First-principles data

With r2SCAN meta-GGA, we obtain for SrNb2Ir2 intermetallic in No. 139 a niobium 4d occupation number per atom of 4.3, a centre of gravity of the occupied Nb 4d states with respect to the Fermi energy of -2.81 eV, an iridium 5d occupation number per atom of 7.9 and a centre of gravity of the occupied Ir 5d states with respect to the Fermi energy of -3.63 eV.
With r²SCAN+U, we obtain for lanthanum molybdenum fluoride (LaMoF6) in No. 12 a ΔH_f of -3.57 eV/atom.
Calculations on Ce2RuZn4 intermetallic in No. 129 with r2SCAN meta-GGA yield a Zn quadrupolar coupling constant C_Q (absolute value) of 11.6 MHz and a highest Zn NQR frequency of 3.27 MHz.
With r²SCAN+rVV10, we obtain for cesium rubidium uranium selenide (CsRbUSe3) in No. 15 an average atomic basin volume of cesium from Bader analysis of 42.8 Å^3, an average atomic basin volume of rubidium from Bader analysis of 30.1 Å^3, an average atomic basin volume of uranium from Bader analysis of 24.5 Å^3 and an average atomic basin volume of selenium from Bader analysis of 44.7 Å^3.
Calculations on C8H6EuNO8 in No. 2 with r²SCAN+rVV10 yield an atomic volume of 10.6 Å3/atom. As measured, it has a volume of 11.24 Å³/atom (93 K, diffraction).
Calculations on strontium titanium vanadium oxide (Sr3Ti2VO8) in No. 164 with r²SCAN+U yield a total magnetic moment per atom of 0.00 μB per atom.
With r²SCAN+U+rVV10, we obtain for thallium manganese palladium chloride (TlMnPdCl6) in No. 1 an energy above the convex hull of 125 meV per atom, a density of 3.97 g/cc and an energy of formation including the spin-orbit interaction of -0.959 eV/atom.
Calculations on Mg5Pt2Bi2 in Cmce with r2SCAN meta-GGA yield an average atomic basin volume of magnesium from Bader analysis of 6.7 Å^3, an average atomic basin volume of platinum from Bader analysis of 36.2 Å^3 and an average atomic basin volume of bismuth from Bader analysis of 45.3 Å^3.
With HSE06 hybrid DFT, we obtain for rubidium vanadium bromide (RbVBr3) in No. 194 a calculated electronic band gap of 4.10 eV.
With r2SCAN meta-GGA, we obtain for Ca2HfPt4Ge3 in P-4m2 a C_abs/V of a small sphere in water (400–700 nm) of 16 μm²/μm³ and a C_abs/V of a small sphere in water (700–1350 nm) of 8.5 μm²/μm³.
Calculations on sodium gadolinium selenide (NaGdSe2) in No. 166 with r²SCAN+rVV10 yield a shear elastic modulus of 28.4 GPa, an elastic modulus (E) of 69.9 GPa, a Poisson ratio of 0.23, a density of 5.48 g/cc, a B of 42.0 GPa and a universal anisotropic index of 0.42.
Calculations on HfRhP in Pnma with r2SCAN meta-GGA yield a real relative permittivity (n² − k²) at 633 nm of 11 and an ε_2 at 633 nm of 24.